monoclinic ordered Ta₀.₇₅Nb₀.₂₅NO (Cm) | GGA-PBE | theoretical E_g: 2.0 eV
baddeleyite (zirconium oxide), (010) facet, 7.8 Å film | GGA-PBE | theoretical E_g: 2.0 eV; vs experiment: bulk ZrO2 (P21/c): band gap 5.5 eV